First-principles data

[MS2] orthorhombic manganese tetraboride (space group Pnnm, no. 58), ferromagnetic: magnetic moment per atom = 0.13 μ_B/atom
[PBE] Na2MnNiO4 (space group I-4m2), -2.4% biaxial strain in the (100) plane, other dimensions held: magnetic moment per atom = 0.41 μ_B/atom
[r2SCAN] Ni3Fe (space group Fm-3m): magnetic moment per atom = 1.20 μ_B/atom [measured: Ni3Fe (Pm-3m): saturation moment per atom 1.183 μB (magnetic induction)]
[PBE] monoclinic RuCoNi2 (space group Cc, no. 9): magnetic moment per atom = 0.75 μ_B/atom
[PBE] CdMnTe2 (space group P-3m1): magnetic moment per atom = 1.18 μ_B/atom
[PBE] NdFeO3 (space group Pm-3m) (remark: not the ground state): magnetic moment per atom = 1.21 μ_B/atom
[PBE+U] orthorhombic yttrium nickelate (space group Pnma, no. 62): magnetic moment per atom = 0.20 μ_B/atom
[PBEsol] hexagonal InMnO3 (space group P63/mmc, no. 194), -0.8% isotropic strain within the (0001) plane (remark: not the ground state): magnetic moment per atom = 0.74 μ_B/atom